DFT results

In experiments on Ni3 Si2 (Cmc21), the formation enthalpy is -228 kJ/mol (thermochemical value of Oelsen and Samson-Himmelstjerna). We ran r2SCAN on Ni3 Si2 (Cmcm) and found that its energy of formation is -0.43 eV per atom.

When Ag1 Ba1 Cr1 O6 Te1 (R3) is calculated with r2SCAN, the largest atomic moment is 2.44 μB, the magnetisation is 0.29 T and the lead of parallel spins over the best other order is 1.4 meV per magnetic atom.

When Ag2 Be1 Ge1 O4 (I$\bar{4}$) is calculated with r2SCAN, the bulk modulus is 130 GPa.

We ran rev-vdW-DF2 on Al1 N2 Y3 (P6$_{3}$/mmc) and found that its energy of formation is -1.36 eV per atom.

When Tl3MoF6 (P21/c) is calculated with r2SCAN+U, the computed band gap is 2.79 eV.

We ran r2SCAN on CaZnAlGe2 (P3m1) and found that its volume is 21.3 Å³ per atom.

When Co2 P1 Si3 (P$\bar{4}$m2) (spin-orbit: if heavy) is calculated with r2SCAN, the resistivity at 300 K of a square wire 8 nm wide in r2SCAN, with any correction for spin-orbit coupling is 31.7 μΩ cm.

We ran r2SCAN+U on a (11$\bar{2}$0) slab of In1 Mo1 O3 (R3c) and found that its surface energy is 1.66 J/m².

We ran r2SCAN on the (0001) surface of Ga5Al7O16 (P63/mmc) (another cut) (remark: may be polar) and found that its surface energy is 0.93 J/m².

We ran r2SCAN on S2 Sc3 Se1 (P$\bar{3}$m1) and found that its logarithmic mean energy of the phonons that couple in r2SCAN is 15.3 meV, its London penetration depth without defects in r2SCAN is 54 nm, its coherence length without defects in r2SCAN is 59 nm, its spread of the superconducting gap over the Fermi surface in r2SCAN is 49 % and its product of λ and the phonons' mean square energy in r2SCAN is 279 meV².

Experiment gives Lu2Si2O7 (C2/m) a linear thermal expansion coefficient of 5.4 10⁻⁶/K (polycrystal, 295 to 1523 K, dilatometry up to 1250 °C). We ran r2SCAN, quasi-harmonic to first order on β-Lu$_{2}$Si$_{2}$O$_{7}$ and found that its mean linear thermal expansion at 300 K by r2SCAN is 2.0 10⁻⁶/K, its mean linear thermal expansion from 300 to 1000 K by r2SCAN is 3.1 10⁻⁶/K, its mean Grüneisen parameter at 300 K by r2SCAN is 0.41 and its thermal pressure coefficient at 300 K by r2SCAN is 0.92 MPa/K.

When (SF3)(BF4) (P31c) is calculated with the Bethe-Salpeter equation for an X-ray absorption spectrum (on r2SCAN's bands), the cross-section at the first peak of the S K edge by the Bethe-Salpeter equation is 1.49 Mb.

When 2H-WTe2 (P63/mmc) is calculated with r2SCAN+D4, the net moment is 0.00 μB per atom.

We ran r2SCAN on Cu2 Rb1 Te4 V1 (Ama2) and found that its bulk modulus is 19 GPa.

When Cr3 Ta4 V5 (P$\bar{6}$m2) is calculated with r2SCAN, the net moment is 0.00 μB per atom.

We ran r2SCAN, with independent particles on B6 Ba2 Ir3 Os3 Sr1 (Cmme) and found that its film's extinction coefficient k at 248 nm is 1.53 and its film's refractive index n at 248 nm is 2.61.